LaPd2GeSb [P4/nmm] by r2SCAN+rVV10 => elastic shear modulus 28 GPa, tensile modulus 79 GPa
tetragonal Bi2 Sn1 Zn1 [I-42d] by r2SCAN+rVV10 => elastic shear modulus 19 GPa, tensile modulus 49 GPa
V2C [P-31m] by DFT-r2SCAN => elastic shear modulus 134 GPa, tensile modulus 345 GPa
rhombohedral N6 Sc8 Ti1 [R-3] by DFT-r2SCAN => elastic shear modulus 79 GPa, tensile modulus 197 GPa
β-FeB [Pnma] by DFT-r2SCAN => elastic shear modulus 165 GPa, tensile modulus 402 GPa; vs experimental value: Young's modulus 350 GPa
Ca3Ag4 [R-3] by DFT-PBEsol => elastic shear modulus 17 GPa, tensile modulus 45 GPa
triclinic Ag3 Au2 [P-1] by DFT-r2SCAN => elastic shear modulus 29 GPa, tensile modulus 82 GPa
orthorhombic Cu2 Se1 Sn1 Te2 [Imm2] by r2SCAN+rVV10 => elastic shear modulus 23 GPa, tensile modulus 60 GPa
KSrNb2O6F [Ima2] by DFT-r2SCAN => elastic shear modulus 53 GPa, tensile modulus 137 GPa
orthorhombic Ge1 Si1 Zr1 [Cmcm] by DFT-r2SCAN => elastic shear modulus 90.4 GPa, tensile modulus 218 GPa
tetragonal Ge1 Sc5 Te4 [I4/m] by r2SCAN+rVV10 => elastic shear modulus 39 GPa, tensile modulus 99 GPa
cubic Br3 Sb1 Sr3 [Pm-3m] by r2SCAN+rVV10 => elastic shear modulus 19 GPa, tensile modulus 47 GPa
orthorhombic Ag6 Cu6 La1 [Immm] by DFT-PBEsol => elastic shear modulus 38 GPa, tensile modulus 103 GPa
monoclinic Mg1 Mo2 O7 [P2/c] by r2SCAN+U => elastic shear modulus 19 GPa, tensile modulus 49 GPa
orthorhombic Ga2 O5 Sr2 [Pbca] by DFT-r2SCAN => elastic shear modulus 45 GPa, tensile modulus 113 GPa
hexagonal Lu6 Mo1 Sb2 [P-62m] by DFT-r2SCAN => elastic shear modulus 42 GPa, tensile modulus 106 GPa
olivine-type Mg2SiSe4 by r2SCAN+rVV10 => elastic shear modulus 27 GPa, tensile modulus 70 GPa
cubic Ca1 Cu3 Mn2 O12 Ru2 [Pn-3] by DFT-r2SCAN => elastic shear modulus 108 GPa, tensile modulus 277 GPa
rhombohedral Mn1 O3 Zn1 [R-3] by r2SCAN+rVV10 => elastic shear modulus 67 GPa, tensile modulus 182 GPa
orthorhombic Al1 Mg1 N1 O1 [Pca2_1] by DFT-r2SCAN => elastic shear modulus 84 GPa, tensile modulus 214 GPa
Ga2SbP [I-42d] by DFT-r2SCAN => elastic shear modulus 45 GPa, tensile modulus 110 GPa
orthorhombic In3 Sb1 Te2 [Immm] by r2SCAN+rVV10 => elastic shear modulus 27 GPa, tensile modulus 69 GPa
trigonal Al1 Nd1 O6 Te1 [P-31c] by DFT-r2SCAN => elastic shear modulus 76 GPa, tensile modulus 197 GPa
rhombohedral Ge1 La2 Pt3 [R-3m] by DFT-r2SCAN => elastic shear modulus 49 GPa, tensile modulus 132 GPa